Computed values

DFT-HSE06 run on Mg8CrIr7F48 [R-3] finished: E_f = -2.48 eV per atom
r2SCAN+rVV10 run on BaCa15Bi32O64 [C2/m], no spin finished: E_f = -1.89 eV per atom
DFT-r2SCAN run on HfNi2Rh [P4/mmm] finished: E_f = -0.61 eV per atom
DFT-r2SCAN run on B2CaO6Pb [No. 148], treated as non-magnetic finished: E_f = -2.35 eV per atom
r2SCAN+U run on RbNiAsO4 [R-3] finished: E_f = -1.67 eV per atom
DFT-r2SCAN run on GeSSc2 [No. 166] finished: E_f = -1.52 eV per atom
DFT-r2SCAN run on Ho5Rh2O12 [C2/m] finished: E_f = -2.92 eV per atom
DFT-r2SCAN run on Co11Ga24P [I4/mmm] finished: E_f = -0.13 eV per atom
r2SCAN+rVV10 run on Bi2SSr4 [No. 139] finished: E_f = -1.43 eV per atom
DFT-r2SCAN run on Sr2(O2)F2 [C2/m] finished: E_f = -3.15 eV per atom
DFT-r2SCAN run on Fe8Nb3Pt [No. 160] finished: E_f = -0.10 eV per atom
r2SCAN+rVV10 run on Ag2ZnSnSe3S [Cm] finished: E_f = -0.41 eV per atom
r2SCAN+rVV10 run on chromium monoarsenide [No. 194] finished: E_f = -0.42 eV per atom
HSE06+D3 run on silicon monoselenide [No. 36] finished: E_f = -0.33 eV per atom
DFT-r2SCAN run on CaNiGe [Pnma] finished: E_f = -0.54 eV per atom
DFT-r2SCAN run on Ba4Ir2O9 [P-3m1] finished: E_f = -2.08 eV per atom
r2SCAN+rVV10 run on BaP2Zn2 [No. 62] finished: E_f = -0.85 eV per atom
r2SCAN+rVV10 run on InSbSe [P-3m1] finished: E_f = -0.41 eV per atom
DFT-PBEsol run on C15 Laves phase CeIr2 finished: E_f = -0.72 eV per atom
r2SCAN+rVV10 run on Au2SnSe3 [Cc] finished: E_f = -0.15 eV per atom
DFT-r2SCAN run on C15 Be2Ta, treated as non-magnetic finished: E_f = -0.22 eV per atom
DFT-r2SCAN run on Sc5Si3 [No. 193], treated as non-magnetic finished: E_f = -0.81 eV per atom [expt.: Sc5Si3 (P63/mcm): formation enthalpy -719.1 kJ/mol (solute-solvent drop calorimetry at 1473 K)]
HSE06+D3 run on MoSe36W17 [No. 187] finished: E_f = -0.64 eV per atom
DFT-r2SCAN run on Li2BeSiO4 [Pc] finished: E_f = -2.83 eV per atom